[r²SCAN+rVV10] Ba3Ge2SiO9 (C2/c, monoclinic): density = 4.57 g cm⁻³, cohesive energy = 5.80 eV atom⁻¹
[PBEsol+U+V (U and V by linear response)] MnVTe2 (R-3m, rhombohedral), element: V: maximum local magnetic moment (PBEsol+U+V) = 4.56 μB
[PBEsol] SrSmO(BO3) (R32, rhombohedral): formation energy = -3.1 eV atom⁻¹
[r²SCAN] allabogdanite (Fe2P) (Pnma, orthorhombic): maximum magnetic moment on an individual atom = 2.72 μB, saturation magnetization = 1.07 T, abs(P(E_F)) = 50 %, energetic preference for ferromagnetism over the lowest-lying alternative ordering = 125 meV per magnetic atom; vs lab value: Fe2P (P-62m): ordered moment = 1.7 μB (single crystal, for Fe, 77 K, polarized neutron diffraction at liquid-nitrogen temperature); Fe2P (hexagonal Fe2P type, P-62m): saturation moment per atom = 0.9567 μB (magnetisation)
[r²SCAN] MoAlSi (Fdd2): density = 5.89 g cm⁻³, energy relative to competing phases = 29 meV/atom, cohesive energy = 5.02 eV atom⁻¹, Fermi-level density of states = 0.54 per eV per atom
[r²SCAN] CaZn2AsP (P3m1, trigonal): theoretical band gap = 1.0 eV
[the Bethe-Salpeter equation (on r²SCAN's bands, from G0W0's gap)] LiSi(HF2)F4 (C2/c, monoclinic), gap: G0W0: theoretical energy of the lowest optically active exciton (with E_g from G0W0) = 11.93 eV
[r²SCAN+rVV10] Na2HfO3 (C2/m, monoclinic): mean atomic volume = 12 Å^3/atom
[Boltzmann equation in r²SCAN] K2Li3InO4 (P-1, triclinic), temperature: 300: mean κ_lat at T = 300 K obtained by solving the phonon Boltzmann equation with r2SCAN force constants = 1.62 W m⁻¹ K⁻¹, lowest principal lattice thermal conductivity at 300 K from the phonon Boltzmann equation with r2SCAN force constants = 1.18 W m⁻¹ K⁻¹, highest-to-lowest directional ratio of lattice thermal conductivity κ_l at 300 K obtained by solving the BTE with r2SCAN force constants = 1.68, mean fractional phonon linewidth ⟨Γ/ω⟩ at T = 300 K from r²SCAN = 5.2 %, off-diagonal share of κ_lat at 300 K with the r2SCAN meta-GGA = 27 %
[r²SCAN] NaBiP2Se6 (Pc, monoclinic): mean atomic volume = 26 Å^3/atom
[LDA] Ni3Pd3Ge2As (P-62m, hexagonal): density = 10.28 g cm⁻³, Fermi-level density of states = 0.21 per eV per atom
[PBEsol] Na5CuO2Te (P4/mmm, tetragonal) (remark: without LO-TO splitting): maximum zone-center phonon frequency (no LO-TO splitting) = 641 1/cm
[r²SCAN, from the optical spectrum] ScGa3Al2 (P-3m1): plasma frequency ω_p of the free electrons = 4.49 eV
[the Bethe-Salpeter equation (on r²SCAN's bands, from G0W0's gap)] Rb2Be2O3 (C2/c, monoclinic), gap: G0W0: theoretical energy of the lowest optically active exciton (with E_g from G0W0) = 5.32 eV
[r²SCAN] Cs2CaSnH6 (P4mm): formation energy = -0.2 eV atom⁻¹
[r²SCAN] LaPdSn (P6_3/mmc, hexagonal): density = 7.79 g cm⁻³, cohesive energy = 4.68 eV atom⁻¹, Fermi-level density of states = 0.826 per eV per atom
[r²SCAN] Li3Cu4CoO8 (C2/m): transport spin polarization (negative if minority spins dominate) = -15 %, minimum plasma frequency over all directions = 1.02 eV, highest Drude plasma frequency along any direction = 2.98 eV, resistivity × mean free path (ρλ) = 28.9 10⁻¹⁶ Ω m², resistivity–mean free path product along the most favorable axis = 15.9 10⁻¹⁶ Ω m², ρ_0λ along the worst transport axis = 96.4 10⁻¹⁶ Ω m²
[r²SCAN] BaRhIrP2 (I-4m2): room-temperature resistivity = 35 uOhm cm
[r²SCAN+rVV10] NaAlSnSe4 (I-4), no spin: density = 3.89 g cm⁻³, cohesive energy = 3.55 eV atom⁻¹
[r²SCAN] Cd5Te4I2 (P-4m2, tetragonal): electron effective mass = 0.15 m_e
[HSE06] CsBr4Cl (P2_1/m, monoclinic): theoretical min. direct gap = 3.20 eV
[r²SCAN] CaMgPt2 (P4/mmm): mean atomic volume = 18 Å^3/atom
[r²SCAN] RbRh2TaO6 (R-3, rhombohedral): mean atomic volume = 16 Å^3/atom
[r²SCAN+rVV10] Li2BeF4 (Cmcm): lowest optical phonon frequency = 102 1/cm, top of the phonon spectrum at Γ with the LO–TO correction applied = 979 1/cm, total hyperbolic bandwidth = 575 1/cm, lowest IR-active phonon frequency = 136 1/cm